Simulation summary

compound	space group	case	method	remark	result	measured
tetragonal O3SnSr	-	-	DFT-r2SCAN	-	computed band gap 2.5 eV	O3SnSr (orthorhombic, Pnma): optical gap = 3.88 eV (powder, UV-Vis reflectance)
AgAlCl6Cs2	#225	-	DFT-r2SCAN	-	min. optical phonon freq. at Γ (imag. as negative) 56.42 cm-1	-
STeW	#156	keeping the HfSTe lattice	rVV10	-	average nearest-neighbor distance ⟨d_NN⟩ 2.620 Å; average distance from the W site to its 3 nearest neighbors 2.497 Å	-
bcc In	-	-	MACE-MPA-0 (machine-learned potential)	-	relative total energy (I-43m phase taken as zero) -3.03 meV atom⁻¹	-
HfMoO8WZr	#3	-	DFT-PBEsol	-	computed band gap 0.0 eV	-
AuLiO8Re2	#82	-	DFT-HSE06	-	computed band gap 2.4 eV	-
Cu2InSb	#51	-	MACE-MPA-0 (machine-learned potential)	-	Voigt–Reuss–Hill shear modulus 23.21 GPa; Young's modulus E in the Hill approximation 62.61 GPa	-
HfO4Ti	#119	-	DFT-PBEsol	-	enthalpy of formation -3.3 eV per atom	HfO4Ti (orthorhombic alpha-PbO2 type, disordered, Pbcn): formation enthalpy = -2034 kJ/mol (powder, 298 K, oxide-melt solution calorimetry with tabulated oxide enthalpies)
RuCo	P3m1	-	revPBE	-	magnetization M 0.6 μB per atom	-
NiCu2	I4/mmm	-	revPBE	doubtful	DOS near E_F (about ±0.2 eV) 0.669 states/eV per atom	-
CuInTe2	#122	biaxially strained by +1.5% in the (110) plane	PBE+D4	-	elastic strain energy 3.584 meV atom⁻¹; half-trace of the in-plane stress tensor (compression negative) 1.218 GPa	-
rocksalt CV	#225	-	DFT-PBEsol	-	C44 200.4 GPa; isotropic Poisson ratio (VRH) 0.217; v_L (polycrystal) 10.31 km/s; transverse wave speed c_T in a polycrystalline solid 6.197 km/s; elastic Debye temperature θ_D 990.8 K	Poisson's ratio = 0.22 (cubic)